First-principles data

SnGe₄SiN₈ (space group C2/m, monoclinic), biaxially strained by +2.4% in the (010) plane
functional: DFT-PBE
mean electron effective mass: 0.15 electron masses

1T-niobium(IV) selenide (space group P3̄m1, trigonal), biaxially strained by -1% in the (0001) plane
functional: PBE+D3(BJ)
calculated band gap: 0.00 eV
experimental value: unstrained NbSe2 (P63/mmc): band gap = 0 eV (a metal, no gap)

AuCuAs (space group P4/nmm)
functional: DFT-PBEsol
formation energy: 0.15 eV per atom

SrAlSn (space group P6₃/mmc, hexagonal), at the lattice parameters of SrGaSn
functional: DFT-PBEsol
lowest optical phonon at the zone centre (negative if imaginary): 45.38 cm⁻¹

CuSnO3 (space group R32)
functional: r2SCAN+rVV10
density of states within about 0.2 eV of the Fermi level: 0.500 states/eV per atom
spin polarisation near the Fermi level: -100 %
largest spin moment on one atom: 0.653 μB

Ti₂Si₃C₅ (space group P3m1, trigonal), at the lattice parameters of Hf₂Si₃C₅
functional: BLYP
calculated smallest direct gap: 1.342 eV

HfTi₂VSi₈ (space group Pm, monoclinic)
functional: DFT-r2SCAN
formation energy: -0.46 eV per atom

InGa₃Sb₂P₆ (space group P4̄m2, tetragonal), at the lattice parameters of InGa₃Al₂P₆
functional: DFT-PBEsol
density of states within about 0.4 eV of the Fermi level: 0.440 states/eV per atom

NbW (space group P2₁/m, monoclinic)
functional: PET-OMAD-S (machine-learned potential)
volume: 16.5 Å³ per atom

B2 NiZn, uniaxial [001] strain of -1.2%
functional: DFT-r2SCAN
volume: 11.6 Å³ per atom
experimental value: unstrained NiZn (Pm-3m): volume = 12.30 Å³/atom (diffraction)

BaGa2As2 (space group P21/c), +1.2% biaxial strain in the (001) plane
functional: DFT-PBE
lattice constant a: 7.717 Å
lattice constant b: 10.24 Å
lattice constant c: 7.656 Å
density: 5.210 g/cm³
mean distance to the nearest neighbour: 2.707 Å
shortest distance from As to its first shell of neighbours: 2.555 Å
experimental value: BaGa2As2 (P21/c): a = 7.495 Å (single crystal, single-crystal X-ray diffraction, on the paper's own axes); unstrained BaGa2As2 (phase not stated): density = 5.53 g/cm³ (200 K, calculated from X-ray cell)

NbMo₃N₄ (space group P2/m, monoclinic)
functional: PET-MAD-S 1.6 (machine-learned potential)
shear modulus (Hill average): 173.5 GPa
Young's modulus (Hill average): 433.3 GPa
Poisson's ratio (Hill average): 0.249
longitudinal speed of sound in a polycrystal: 7.645 km/s
transverse speed of sound in a polycrystal: 4.420 km/s
elastic Debye temperature: 673.4 K

ordered Zr₀.₅Ti₀.₅ (space group Pm3̄m, cubic)
functional: DFT-r2SCAN
density of states within about 0.2 eV of the Fermi level: 2.127 states/eV per atom
mean Fermi velocity: 3.125 10⁵ m/s

MoSn₂S₆ (space group C2/m, monoclinic)
functional: rev-vdW-DF2
shortest distance from Sn to its first shell of neighbours: 2.556 Å
longest distance from Sn to its first shell of neighbours: 2.634 Å

PbZnSe₂ (space group P3m1, trigonal)
functional: optB88-vdW
remark: without LO-TO splitting
highest zone-center phonon frequency: 208 cm⁻¹

lithium scandium oxide (space group P4₁2₁2, tetragonal)
functional: MACE-MPA-0 (machine-learned potential)
formation energy: -2.97 eV per atom